DFT results

* monoclinic Fr2Zn2Te3 [C2/m]: r²SCAN+D3(BJ) volume 38 Å³/atom
* orthorhombic cobalt phosphoselenide (CoPSe) [Pbca]: r²SCAN+rVV10 volume 15 Å³/atom
* monoclinic Fr3Y2LuS6 [C2/m]: r2SCAN volume 30 Å³/atom
* tetragonal BaRh2B2 [I4/mmm]: MACE-MPA-0 (machine-learned potential) volume 18 Å³/atom; vs expt.: volume = 17.24 Å³/atom (diffraction)